Simulation summary

Compound; Space group; Method; Remark; V/N [Å³ per atom]; experiment
As1 Pd1 Rh1; P-62m; r²SCAN+D3(BJ); -; 14.6; -
Ga1 Li1 S2; I-42d; PET-MAD-S 1.6 (machine-learned potential); -; 20.0; Ga1 Li1 S2 (Pna21): volume = 19.90 Å³/atom (diffraction)
ordered GaAl₀.₅In₀.₅Se₃; Cm; rev-vdW-DF2; -; 24.6; -
K1 Se2 Tl1; I4/mcm; PBEsol; -; 28.4; -
Ir1 Mo3 Ta4; Pmmm; PBEsol; -; 16.2; -
Zn2Cr3AlSe8; R-3m; HSE06; -; 21.0; -
ordered Sn₀.₆Si₀.₂Ge₀.₂; Imma; HSE06; -; 29.2; -
Sn2 Ta1; Fddd; r²SCAN; -; 22.3; volume = 22.04 Å³/atom (diffraction)
Fe3 Ni1 V2 Zn6; I4mm; PBEsol; doubtful; 12.3; -
Hf3 Mo1 N4; C2/m; SOGGA; -; 10.9; -
BaBePH; P3m1; PBEsol; -; 16.8; -
Cr5MnRh6; Cmmm; SevenNet-l3i5 (machine-learned potential); not the ground state; 13.3; -
Co1 Ge2 Nb1; P4/nmm; r²SCAN; -; 14.7; -
CsKNaP; P-3m1; LDA; -; 31.3; -
Al1 Ti2; Pnma; r²SCAN+D3(BJ); -; 16.2; -
Mg5 Ta3 Zr1; Imm2; HSEsol; -; 20.2; -
ordered BaRuAs₀.₅P₀.₅; Imma; HISS; -; 28.0; -
HfNb4N5; I4/m; SevenNet-l3i5 (machine-learned potential); -; 11.2; -
CuCo3Al2; P4/mmm; PET-OMat-S (machine-learned potential); -; 11.5; -
Ba2Lu2O5; C2/m; PBEsol; -; 17.5; -
Al4 As3 Sc1 Se3; Pmm2; PET-OMat-S (machine-learned potential); -; 26.1; -
YAgAl4Ge2; R-3m; r²SCAN; -; 19.8; -
ordered Hg₀.₂Zn₀.₈Se₀.₈Te₀.₂; Cm; PET-OMat-S+D3(BJ) (machine-learned potential); -; 24.9; -
NaCl-type PuAs; -; r²SCAN; -; 25.7; -
Ba4Sr2Ca3; C2/m; PBEsol; -; 50.5; -
rock-salt ScSe; Fm-3m; rMS-RPBEl; -; 20.8; volume = 20.09 Å³/atom (diffraction)
Co4 Ni1 Pt4; I4/mmm; PET-OMat-S (machine-learned potential); -; 13.2; -
Ag1 Cu2 Ni4; Amm2; MACE-MPA-0 (machine-learned potential); -; 12.2; -
Rb6TeSF2; Fm-3m; LDA; -; 29.0; -
ordered HgSe₀.₄Te₀.₆; Imm2; Stillinger-Weber (force field); -; 31.4; -
Eu2 I1 P1; R-3m; SevenNet-l3i5 (machine-learned potential); -; 32.5; volume = 32.98 Å³/atom (diffraction)
Mg2 O8 V3; C2/m; PBEsol; -; 10.2; -